Cu2MgSiTe4 in I-42m
functional: DD-r2SCANH with spin-orbit coupling
computed VBM–CBM gap: 1.41 eV

SrB2S4 in P2_1/c
functional: r2SCAN
computed VBM–CBM gap: 3.12 eV

MgScAlO4 in R3m
functional: HSE06
computed VBM–CBM gap: 6.15 eV

Ti2Si2O7 in C2/m, spin-paired calculation
functional: r2SCANh
computed VBM–CBM gap: 1.49 eV

MgHfN2 in I4_1/amd
functional: HSE06
computed VBM–CBM gap: 1.77 eV

CsSrI3 in Cmcm
functional: an optimally tuned hybrid with spin-orbit coupling
computed VBM–CBM gap: 6.05 eV

Ba(N3)2 in P2_1/m
functional: DD-r2SCANH with spin-orbit coupling
computed VBM–CBM gap: 6.71 eV

α-Zn2V2O7 in C2/c
functional: HSE06
computed VBM–CBM gap: 3.95 eV

LiInGe2O6 in C2/c
functional: HSE06
computed VBM–CBM gap: 4.43 eV

BiSbTe3 in P2/m
functional: HSE06+D3
computed VBM–CBM gap: 0.36 eV

Ge4SiSe6 in Cc
functional: DD-r2SCANH with spin-orbit coupling
computed VBM–CBM gap: 1.85 eV

double perovskite Ca3WO6
functional: DD-RSH-CAM with spin-orbit coupling
computed VBM–CBM gap: 5.98 eV
experimental value: band gap 3.6 eV (powder, diffuse reflectance)

CaCdF4 in P4/mmm
functional: HSE06
computed VBM–CBM gap: 6.44 eV

Hg2ZnSe3 in Cc
functional: HSE06
computed VBM–CBM gap: 0.57 eV

Cd3Ti2O7 in Cmc2_1, start: r²SCAN
functional: GW (G₀W₀@r2SCAN)
computed VBM–CBM gap: 3.63 eV

Cd3BeTe4 in I-42m
functional: HSE06
computed VBM–CBM gap: 1.99 eV

LiMnTiO4 in Imma
functional: r2SCAN+U
computed VBM–CBM gap: 1.33 eV

RhPBr2 in C2/m
functional: HSE06+D3
computed VBM–CBM gap: 0.92 eV

Sr2SnO4 in Cmce
functional: HSE06
computed VBM–CBM gap: 4.67 eV
experimental value: optical gap 4.6 eV (roughly, at an unstated temperature, by optical absorption)

ordered YMg0.75Zn0.25 in P4/mmm
functional: r2SCAN
computed VBM–CBM gap: 0.00 eV

Er3O4Cl in Cmcm
functional: HSE06
remark: 4f levels left out
computed VBM–CBM gap: 5.68 eV

NaNdMo2O8 in I-4
functional: DD-RSH-CAM
remark: 4f levels left out
computed VBM–CBM gap: 6.37 eV

Ba2BiTaO6 in C2/m
functional: HSE06
computed VBM–CBM gap: 3.54 eV
experimental value: Ba2BiTaO6 (R-3): band gap 3.2 eV (film, 40 nm, optical absorption)

Cd4Te2SeS in I-4
functional: G0W0 with spin-orbit coupling
computed VBM–CBM gap: 1.59 eV